N substituting for O (4-fold site) in M'-YTaO4 (P2/c) (6.25% N) was studied in r2SCAN, where its lattice parameter a equals 5.088 Å, its lattice parameter b equals 5.478 Å, its c-axis length equals 5.371 Å, its mean separation between the doped site and its nearest neighbour (NN) equals 1.997 Å and its relative change in volume per atom equals 0.678 %.
A 2D sheet of TaSnSe₄ (P2/m, no. 10) (2 layers) was studied in PBE+D3(BJ), where its energy of cleavage equals 0.46 J/m^2.
Within HSE06, a neutral Sb-on-S antisite defect (next to 1 Bi and 2 Sb) in a sheet of BiSbS₃ (20-atom cell) is found to have a calculated largest spacing between adjacent energy levels near the Fermi level of 0.941 eV, a calculated occupied-unoccupied gap of 0.219 eV, a M_tot per cell of 1 μ_B and a maximum local spin moment of 0.179 μ_B.
In₃Ga₂P₄As (Imm2, no. 44) was studied in LDA (remark: doubtful: it includes the strain energy of another functional's geometry), where its enthalpy of formation equals -0.25 eV/atom.
A neutral vacant Ge site (site 2 of 2) in ordered Si₀.₅Ge₀.₅ (P6₃mc, no. 186) (32-atom cell, Si-rich) was studied in r2SCAN, where its formation enthalpy equals 2.85 eV.
A (112̄0) slab of B₂NP (R3m, no. 160) (5.8 Å film) was studied in r2SCAN, where its conduction band minimum below the vacuum level equals 4.08 eV.
Within vdW-DF, a (001)-oriented slab of VPt₂ (about 13 Å thick, with Ni for the outermost Pt) is found to have a vacuum work function of 4.45 eV.
A (001)-oriented slab of cobalt monosilicide (about 9 Å thick, with Pd for the outermost Co) was studied in PBE, where its vacuum work function equals 4.59 eV.
Within LDA, the (100) surface of MoWSi4 (Cmmm) (9.0 Å film) (remark: doubtful: it includes the strain energy of another functional's geometry) is found to have a surface energy per unit area of 2.54 J/m^2.
Within PBEsol, K₂PdBr₃Cl (Amm2, no. 38) is found to have a V/N of 31.8 A^3/atom.
The (11-20) surface of MgCdS2 (R3m) (6.1 Å film) was studied in HSEsol, where its calculated smallest direct gap equals 3.382 eV.
Within PBEsol, an In-on-Sn substitution (site 2 of 2) in MgZnSn₂O₆ (R3, no. 146) (1 in 8) (remark: doubtful: it includes the strain energy of another functional's geometry) is found to have a substitution energy of 2.04 eV.
As measured, AgMnPO4 (P-1) has a = 5.695 Å (single crystal, single-crystal X-ray diffraction, on the paper's own axes). silver manganese phosphate (P1̄, no. 2) was studied in r2SCAN, where its lattice parameter a equals 5.722 Å, its lattice parameter b equals 6.627 Å and its c-axis length equals 9.666 Å.
Within PBE+D3(BJ), a 2D sheet of MoReS₄ (Pmma, no. 51) (2 layers) is found to have a mean NN distance of 2.388 Å, a thickness excluding van der Waals radii of 9.340 Å and an average interlayer spacing of 6.045 Å.
A (110) slab of Ni₃Sn₂Sb₂ (C2/m, no. 12) (11.3 Å film) was studied in SevenNet-l3i5 (machine-learned potential), where its surface energy per unit area equals 0.71 J/m^2.
An Al-on-Ge substitution in ordered Ge₁.₅Si₁.₅N₄ (P6̄, no. 174) (1 in 6) was studied in r2SCAN+D3(BJ) (remark: doubtful: the moment doesn't fit the electron count, so bands are partly filled on this k-mesh), where its M_tot per cell equals 0.852 μ_B and its maximum local spin moment equals 0.222 μ_B.
Within PBEsol, the (11-20) surface of Al2AsSb (P3m1) (4.2 Å film) is found to have a conduction band minimum below the vacuum level of 3.83 eV.
Within PBEsol, ordered GaAs₀.₂₅P₀.₇₅ (P4̄3m, no. 215) is found to have an aggregate shear-wave velocity V_S of 3.359 km/s and a θ_D from elastic constants of 404.0 K.
As measured, AuCu3 (fcc, Fm-3m) has a Young's modulus of 114.74 GPa (polycrystal). Within MACE-MPA-0 (machine-learned potential), AuCu₃ (P6̄m2, no. 187) is found to have a shear modulus (VRH average) of 37.73 GPa, a VRH-averaged elastic modulus E of 103.2 GPa, a C11 of 191.3 GPa, a C12 of 120.3 GPa, a C13 of 87.45 GPa and a C33 of 193.3 GPa.
Within PBEsol, ordered Cd₀.₅Hg₀.₅Te (P3m1, no. 156) is found to have a lattice parameter a of 4.597 Å and a c-axis length of 7.535 Å.
NaLi₃V₄O₁₂ (C2, no. 5) was studied in PBE (remark: doubtful: the cell and its end members may not have kept one structure), where its ΔE_mix vs. C2/c NaVO₃ and C2/c LiVO₃ equals -0.187 meV atom⁻¹.
Within PET-OMAD-S (machine-learned potential), a Zn-on-Al substitution in θ-Al₂Cu (1 in 16) is found to have a substitution energy of 0.30 eV.
Within PBE, In₃Cu₅O₄ (P2, no. 3) (remark: doubtful) is found to have a mean density of states in a window of roughly ±0.4 eV centred on E_F of 0.185 states/eV per atom.
A Ge-on-As substitution in CuPt-ordered GaAs₀.₅Sb₀.₅ (R3m, no. 160) (1 in 7) was studied in r2SCAN, where its mean density of states in a window of roughly ±0.4 eV centred on E_F equals 0.126 states/eV per atom.
ordered InSe₀.₅S₀.₅ (P3̄m1, no. 164) was studied in MACE-MPA-0+D3(BJ) (machine-learned potential), where its enthalpy of formation equals -0.55 eV/atom.
Within PBEsol, the (001) surface of BaSeS3 (P21/m) (20.4 Å film) is found to have a calculated E_gap of 0.88 eV.
Within HSE06@PBE, the (10-10) surface of 2H-AuAlO2 (P63/mmc) (5.1 Å film) is found to have a calculated smallest direct gap of 3.338 eV.
Within PBE+D3(BJ), Ag substituting for Ca in Na2CaOF2 (P4/mmm) (under +1% of biaxial strain in the (001) plane (on the ordered crystal's own axes), 1 in 4) is found to have a maximum local spin moment of 0.476 μ_B.
A (010) slab of indium oxide (Pbcn, no. 60) (11.2 Å film) was studied in MACE-MPA-0 (machine-learned potential), where its surface energy per unit area equals 1.29 J/m^2.
Within AM05+U, a (101̄1) slab of anti-CdI2-type dititanium oxide (P3̄m1, no. 164) (11.4 Å film) is found to have a vacuum work function of 3.33 eV.
A neutral vacant Ga site in hexagonal InGaO₃ (P6₃/mmc, no. 194) (30-atom cell) was studied in PBEsol, where its M_tot per cell equals 2.999 μ_B and its maximum local spin moment equals 0.422 μ_B.
Within PBE, a (100) slab of rutile iridium oxide (6.8 Å film) is found to have a surface energy per unit area of 1.91 J/m^2.